Calculated properties

## V5In (Cmmm)
r2SCAN+SOC results
average volume per atom: 14 Å3/atom

## B4 MgSe, uniaxial strain ε = -1.5% along [11-20]
WC results
average volume per atom: 27 Å3/atom

## Fe6Al2SnPb3 (Imm2), at 9 GPa
DFT (PBEsol) results
average volume per atom: 16 Å3/atom

## Cu3VSe2Te2 (R3m)
HSE06 hybrid DFT results
average volume per atom: 25 Å3/atom

## Cs5CoSO2 (P4/mmm)
MS1 results
average volume per atom: 37 Å3/atom

## B2 RhGa (Pm-3m)
DFT (PBEsol) results
average volume per atom: 13 Å3/atom
lab value: volume = 13.55 Å³/atom (diffraction)

## WMn2Zn (P4/mmm)
r2SCAN meta-GGA results
remark: doubtful
average volume per atom: 14 Å3/atom

## ordered InGa0.5Al0.5O3 (Cm)
SevenNet-0 (machine-learned potential) results
average volume per atom: 12 Å3/atom

## Fe4MnGa5 (P4/mmm)
MACE-MPA-0 (machine-learned potential) results
average volume per atom: 13 Å3/atom

## 1T-NbS2, under 1 GPa
HSE06+D3(BJ) results
average volume per atom: 17 Å3/atom

## Ba3SrO4 (Cmmm)
DFT (PBEsol) results
average volume per atom: 20 Å3/atom

## C30H32N2O2 (P-1)
r2SCAN+D3(BJ) results
remark: doubtful: two programs disagree under rVV10
average volume per atom: 8 Å3/atom
lab value: volume = 9.14 Å³/atom (293 K, diffraction)

## Fe3Co3PdNi5 (Pmm2), under 12 GPa
DFT (PBEsol) results
average volume per atom: 11 Å3/atom

## ScU3Cu8Si8 (I4mm), +4.5% biaxial strain in the (001) plane
DFT (PBEsol) results
average volume per atom: 16 Å3/atom

## SrAg2Si2 (I4/mmm), biaxial ε∥ = -2%, (001) plane
optB88-vdW results
average volume per atom: 20 Å3/atom
lab value: unstrained SrAg2Si2 (I4/mmm): volume = 20.11 Å³/atom (diffraction)

## UNCl (P4/nmm), uniaxial strain ε = +1% along [001]
DFT (PBEsol) results
average volume per atom: 17 Å3/atom
lab value: unstrained UNCl (P4/nmm): volume = 17.97 Å³/atom (diffraction)